DFT results

Mg$_{2}$SnGeN$_{4}$ [#7] | PET-MAD-S 1.6+D3(BJ) (machine-learned potential) | average volume per atom: 12.7 A^3/atom
SiO2 [C2] | Vashishta (force field) | average volume per atom: 16.9 A^3/atom [experiment: SiO2 (P3121): volume = 12.58 Å³/atom (diffraction)]
Li$_{2}$MgIn intermetallic [#225] | rev-vdW-DF2 | average volume per atom: 18.7 A^3/atom
zirconium silver zinc carbide ZrAgZnC$_{2}$ [#119], under 1.5 GPa | r²SCAN | average volume per atom: 18.6 A^3/atom
tin silicide SnSi$_{6}$ [#160] | GFN1-xTB (tight binding) | average volume per atom: 23.3 A^3/atom
lead zirconium titanium oxide Pb$_{3}$ZrTi$_{2}$O$_{9}$ [#65], under 3 GPa | PBEsol | average volume per atom: 12.6 A^3/atom
cadmium zinc sulfide CdZn$_{4}$S$_{5}$ [#160], under biaxial strain of -1.2% in the (0001) plane | PBEsol | average volume per atom: 19.9 A^3/atom
fluorite-type cobalt disilicide | PW91 | average volume per atom: 13.0 A^3/atom [experiment: volume = 12.87 Å³/atom (diffraction)]
calcium aluminum zirconium oxide CaAl$_{2}$ZrO$_{6}$ [#123] | PW91 | average volume per atom: 10.0 A^3/atom
spinel ZnCr$_{2}$Se$_{4}$ | SevenNet-0 (machine-learned potential) | average volume per atom: 21.3 A^3/atom
SiGe$_{5}$N$_{8}$ [#6] | PBEsol | average volume per atom: 12.0 A^3/atom
NbAs (niobium arsenide) [#225] | WC | average volume per atom: 18.1 A^3/atom [experiment: NbAs (I41md): volume = 17.39 Å³/atom (diffraction)]
MoReS$_{2}$Se$_{2}$ [#156] | LDA | average volume per atom: 17.8 A^3/atom
cobalt manganese phosphide CoMnP [#189], uniaxial strain ε = -0.75% along [1-100] | MACE-MPA-0 (machine-learned potential) | average volume per atom: 11.2 A^3/atom [experiment: unstrained CoMnP (Pnma): volume = 11.63 Å³/atom (diffraction)]
indium aluminum phosphide InAlP$_{2}$ [#115], uniaxial strain ε = +1% along [001] | PET-MAD-S 1.6 (machine-learned potential) | average volume per atom: 23.0 A^3/atom
LaGaO$_{3}$ (lanthanum gallate) [#74] | PBE | average volume per atom: 12.3 A^3/atom [experiment: LaGaO3 (Pnma): volume = 11.78 Å³/atom (diffraction)]
SnSi2C3 [P63mc] | PBEsol | average volume per atom: 12.1 A^3/atom
indium lithium oxide InLiO [#123] | SevenNet-0 (machine-learned potential) | average volume per atom: 13.9 A^3/atom
tungsten tin selenide WSnSe$_{4}$ [#156] | rVV10 | average volume per atom: 24.7 A^3/atom
Mg$_{2}$SiO$_{4}$ (magnesium orthosilicate) [#227], uniaxial strain ε = +1% along [001] | PET-OMAD-S+D3(BJ) (machine-learned potential) | average volume per atom: 9.3 A^3/atom [experiment: unstrained Mg2SiO4 (Fd-3m): volume = 9.36 Å³/atom (diffraction)]
γ-nickel | PBEsol | average volume per atom: 10.4 A^3/atom [experiment: volume = 10.94 Å³/atom (293 K, diffraction)]
ZnSiN2 [P3m1], +0.8% uniaxial strain along [1-100] | PET-OMAD-S (machine-learned potential) | average volume per atom: 10.5 A^3/atom
In2SeS [P-6m2] | vdW-DF-C09 | average volume per atom: 27.6 A^3/atom
Fe$_{5}$Co$_{3}$Ni$_{2}$ intermetallic [#123] | LDA | average volume per atom: 10.6 A^3/atom
MoSe2 [P-3m1] | LDA | average volume per atom: 19.6 A^3/atom
PdNi$_{3}$ intermetallic [#47] | SevenNet-0 (machine-learned potential) | average volume per atom: 12.1 A^3/atom
silver magnesium gallium selenide AgMg$_{2}$GaSe$_{4}$ [#31], under biaxial strain of +2.4% in the (010) plane | r²SCAN+D4 | average volume per atom: 25.8 A^3/atom
Co$_{9}$S$_{8}$ (nonacobalt octasulfide) [#225], under biaxial strain of -1% in the (001) plane | r²SCAN | average volume per atom: 13.3 A^3/atom [experiment: unstrained Co9S8 (Fm-3m): volume = 14.39 Å³/atom (diffraction)]
Zn$_{2}$SeS [#156], uniaxial strain ε = -1% along [11-20] | PBEsol | average volume per atom: 20.7 A^3/atom
tantalum vanadium molybdenum selenide TaV$_{2}$MoSe$_{6}$ [#146] | SevenNet-0 (machine-learned potential) | average volume per atom: 20.4 A^3/atom
TlGaTe2 [I4/mcm], -4.5% uniaxial strain along [001] | LDA | average volume per atom: 28.5 A^3/atom [experiment: unstrained TlGaTe2 (I4/mcm): volume = 30.48 Å³/atom (diffraction)]
barium manganese antimonide BaMnSb$_{2}$ [#139] | SevenNet-0 (machine-learned potential) | average volume per atom: 31.1 A^3/atom [experiment: volume = 31.22 Å³/atom (diffraction)]